Calculated properties

Experiment gives Ba2PdO3 (Immm) a volume of 17.39 Å³/atom (diffraction). Calculations on Ba₂PdO₃ in Immm with DFT-PBE yield a mean atomic volume of 18 Å^3/atom.
Calculations on Cu2HgI4 in I-42m (gap: HSE06, wavelength: 1550, thickness: 500) with r²SCAN+rVV10 with independent particles and HSE06's gap yield an IPA optical dielectric constant of 5.93.
Calculations on KNaCu2Te2 in P-3m1 with DFT-HSE06 yield a theoretical E_gap of 1.7 eV.
Calculations on TlTcCl₄ in C2/m with DFT-r2SCAN yield a ΔE_f of -1.0 eV atom⁻¹.
With r²SCAN+rVV10, we obtain for Mg5ZnAs4 in P3m1 a ΔE vs. competing phases of 17 meV per atom.
Calculations on Tl3BiSe3 in R3m with r²SCAN+rVV10 yield a ΔE_f of -0.4 eV atom⁻¹.
With DFT-PBE, we obtain for CsTl₄I₅ in R3̄m a mean atomic volume of 43 Å^3/atom.
With r²SCAN+rVV10, we obtain for WFeSn in F4̄3m a mean atomic volume of 16 Å^3/atom.
With DFT-r2SCAN, we obtain for HfTiAs in Pnma a crystal density of 9.64 g/cm³, a cohesive energy (E_coh) of 5.63 eV atom⁻¹ and a N(E_F) of 0.694 per eV per atom.
In experiments on MnAu4 (I4/m), the ordered moment is 4.15 μB (for Mn, ordered alloy) and the net moment is 0.82 μB/atom (at 4 K, by SQUID magnetometry, on a polycrystal). Calculations on MnAu4 in I4/m with DFT-r2SCAN yield a maximum on-site magnetic moment of 4.29 μ_B, a saturation magnetic polarisation J_s of 0.60 T and a magnitude of the spin polarisation of the Fermi-level density of states of 5 %.
When Hg (solid, R-3m) is measured, the density is 14.19 g/cm³ and the cohesive energy is 68 kJ/mol. Calculations on Hg (mercury) in P6/mmm (non-spin-polarized) with DFT-r2SCAN yield a crystal density of 12.62 g/cm³, a cohesive energy (E_coh) of 0.47 eV atom⁻¹ and a N(E_F) of 0.274 per eV per atom.
In experiments on TaB2 (P6/mmm), the density is 12.54 g/cm³ and the cohesive energy is 7.37 eV per atom (hexagonal, atomization energy from thermochemical data at 298 K). Calculations on AlB2-type TaB2 in P6/mmm with DFT-r2SCAN yield a crystal density of 12.30 g/cm³, a cohesive energy (E_coh) of 7.46 eV atom⁻¹ and a N(E_F) of 0.31 per eV per atom.